{"compound": "monoclinic indium monoselenide", "method": "PBE+D3(BJ)", "mean atomic volume [Å^3/atom]": 25.7}
{"compound": "PtCo3Si4", "space_group": "R3", "method": "GFN1-xTB (tight binding)", "single-crystal elastic constant C44 [GPa]": 57.01, "VRH Poisson's ratio": 0.346, "longitudinal sound speed in the polycrystalline material [km s⁻¹]": 5.152, "polycrystalline transverse sound velocity [km s⁻¹]": 2.498, "θ_D^el [K]": 359.3}
{"compound": "PbZrO3", "space_group": "Pnma", "method": "SevenNet-0 (machine-learned potential)", "relative energy vs. the Pbam polymorph [meV atom⁻¹]": 6.86}
{"compound": "ZrPCl", "space_group": "P4̄m2, no. 115", "system": "0.5 GPa", "method": "GW (G₀W₀@PBE)", "calculated smallest valence-to-conduction band gap at the same k-point [eV]": 1.367}
{"compound": "SnCuO₂", "system": "isolated sheet", "method": "GGA-PBE", "remark": "doubtful", "average DOS within approximately ±0.2 eV of the Fermi level [states/eV per atom]": 0.255}
{"compound": "lanthanum dialuminide (LaAl₂)", "space_group": "Cmmm, no. 65", "method": "GGA-PBE", "calculated band gap [eV]": 0.00, "experiment": "LaAl2 (Fd-3m): band gap 0 eV (a metal, no gap)"}
{"compound": "B6O", "space_group": "R-3m", "method": "GGA-PBEsol", "remark": "doubtful", "harmonic average of the effective mass of holes over crystal directions [mₑ]": 0.542}
{"compound": "IrCu", "space_group": "P-6m2", "system": "+0.75% biaxial strain in the (0001) plane", "method": "PET-OMat-S (machine-learned potential)", "mean atomic volume [Å^3/atom]": 13.6}
{"compound": "SrPbTi₂O₆", "space_group": "P4mm, no. 99", "system": "7.5 GPa", "method": "HSE03", "calculated band gap [eV]": 2.49, "experiment": "Pb0.5Sr0.5TiO3 (alloy): optical gap 3.55 eV (film)"}
{"compound": "AuAg₄", "space_group": "Ccce, no. 68", "method": "r²SCAN", "average DOS within approximately ±0.2 eV of the Fermi level [states/eV per atom]": 0.241}
{"compound": "Sn2Si3", "space_group": "R-3m", "method": "MACE-MPA-0 (machine-learned potential)", "mean atomic volume [Å^3/atom]": 26.0}
{"compound": "rhombohedral Sb", "space_group": "R-3m", "system": "+2.25% shear strain between [0001] and [1-100]", "method": "PBEsol+D3", "remark": "doubtful: the k-mesh, or the interpolation on it, may be too coarse", "average DOS within approximately ±0.2 eV of the Fermi level [states/eV per atom]": 0.092}
{"compound": "titanium dioxide (TiO₂)", "space_group": "Fd3̄m, no. 227", "system": "biaxial ε_∥ = -1.2%, (001) plane", "method": "PBE+U", "remark": "doubtful", "harmonic average of the effective mass of holes over crystal directions [mₑ]": 1.432, "experiment": "unstrained TiO2 (anatase, I41/amd): hole mass 0.8 m_e"}
{"compound": "Ba₂ZrVS₆", "space_group": "P3̄m1, no. 164", "system": "biaxial ε_∥ = +1.5%, (112̄0) plane", "method": "GGA-PBE", "mean atomic volume [Å^3/atom]": 24.7}
{"compound": "ScInAl₂O₆", "space_group": "R32, no. 155", "system": "100% unlike-species pairs, R32 ordering", "method": "MACE-MPA-0 (machine-learned potential)", "polycrystalline transverse sound velocity [km s⁻¹]": 4.344, "θ_D^el [K]": 657.4}
{"compound": "Ni₃Au₃Sn₂", "space_group": "Pm, no. 6", "system": "biaxial ε_∥ = -0.5%, (001) plane", "method": "GGA-PBE", "mean atomic volume [Å^3/atom]": 16.4}
{"compound": "ScLaInAlO₆", "space_group": "R3, no. 146", "method": "LDA", "density [g/cm3]": 6.153, "mean NN distance [angstrom]": 1.987, "a-axis length [angstrom]": 5.363, "c-axis length [angstrom]": 13.71, "⟨d_NN⟩ (In site, 6-fold coordination) [angstrom]": 2.212}
{"compound": "AlSb", "space_group": "F-43m", "system": "-3.6% biaxial strain in the (001) plane", "method": "LDA", "lowest Γ-point phonon frequency excluding acoustic modes (imaginary reported as negative) [cm⁻¹]": 325.0}
{"compound": "ordered Ge₀.₇₅Si₁.₂₅C", "space_group": "Pm, no. 6", "system": "biaxial ε_∥ = +0.8%, (100) plane", "method": "LDA", "average DOS within approximately ±0.4 eV of the Fermi level [states/eV per atom]": 0.171}
{"compound": "HfNbO₄", "space_group": "P4̄m2, no. 115", "system": "biaxially strained by +2% in the (001) plane, cell otherwise fixed", "method": "rev-vdW-DF2", "remark": "doubtful: the average over energy may be far from the value at the Fermi level itself, and can even change the other way", "average DOS within approximately ±0.2 eV of the Fermi level [states/eV per atom]": 0.652}
{"compound": "PdSi₂", "space_group": "I4/mcm, no. 140", "method": "r²SCAN", "average DOS within approximately ±0.2 eV of the Fermi level [states/eV per atom]": 0.335}
{"compound": "Cu₂ZnHfO₄", "space_group": "P3̄m1, no. 164", "method": "MACE-MPA-0 (machine-learned potential)", "single-crystal elastic constant C44 [GPa]": 1.49}
{"compound": "HfCu", "space_group": "Pm3̄m, no. 221", "method": "GGA-PBEsol", "calculated band gap [eV]": 0.00}
{"compound": "Mg₃Zn₃S₅Se", "space_group": "P3m1, no. 156", "system": "-0.75% strain applied along the [112̄0] axis", "method": "r²SCAN", "mean atomic volume [Å^3/atom]": 21.5}
{"compound": "CaCu5-type lanthanum pentanickel", "system": "biaxial ε_∥ = +1.5%, (112̄0) plane", "method": "GGA-PBEsol", "mean atomic volume [Å^3/atom]": 13.9, "experiment": "unstrained LaNi5 (P6/mmm): volume 14.42 Å³/atom (diffraction)"}
{"compound": "ZnTe", "space_group": "F-43m", "method": "WC", "modulus of rigidity (Hill average) [GPa]": 24.37, "E_VRH [GPa]": 63.10, "single-crystal elastic constant C11 [GPa]": 72.18, "single-crystal elastic constant C12 [GPa]": 40.65, "single-crystal elastic constant C44 [GPa]": 32.64, "experiment": "shear modulus 23.5 GPa, Young's modulus 61.1 GPa, C11 71.34 GPa (cubic, single crystal, 298 K, constant E), C12 40.7 GPa (cubic), C44 31.15 GPa (cubic, single crystal, 298 K, constant E)"}
{"compound": "ordered In₀.₇₅Ga₀.₂₅Te₀.₂₅Se₀.₇₅", "space_group": "P3m1, no. 156", "method": "PET-OMat-S+D3(BJ) (machine-learned potential)", "mean atomic volume [Å^3/atom]": 29.6}
{"compound": "V2Ru3Sb4", "space_group": "P63/mmc", "method": "GGA-PBE", "net magnetization [Bohr magnetons per atom]": 0.41}
{"compound": "zinc-blende GaSb", "space_group": "F-43m", "method": "PBE+D3(BJ)", "modulus of rigidity (Hill average) [GPa]": 30.97, "E_VRH [GPa]": 76.91, "single-crystal elastic constant C11 [GPa]": 78.15, "single-crystal elastic constant C12 [GPa]": 35.36, "single-crystal elastic constant C44 [GPa]": 39.68, "VRH Poisson's ratio": 0.242, "experiment": "shear modulus 34 GPa (polycrystal, 298 K), Young's modulus 76 GPa (sphalerite), C11 88.5 GPa (single crystal, 298 K, adiabatic), C12 40.33 GPa (cubic, single crystal, 298 K), C44 43.3 GPa (single crystal, 298 K, adiabatic), Poisson's ratio 0.3 (sphalerite)"}
{"compound": "Si₃Ge₂Sn", "space_group": "P3m1, no. 156", "system": "biaxial ε_∥ = -0.5%, (0001) plane", "method": "GGA-PBEsol", "lowest Γ-point phonon frequency excluding acoustic modes (imaginary reported as negative) [cm⁻¹]": 52.69}
{"compound": "CoNi₃Si₈", "space_group": "Pm3̄m, no. 221", "method": "WC", "calculated band gap [eV]": 0.00}
{"compound": "CdHgTe2", "space_group": "P-6m2", "system": "at 1 GPa", "method": "GGA-PBE", "a-axis length [angstrom]": 4.902, "density [g/cm3]": 6.842, "mean NN distance [angstrom]": 2.830, "relative change in volume ΔV/V_0 [%]": -4.047}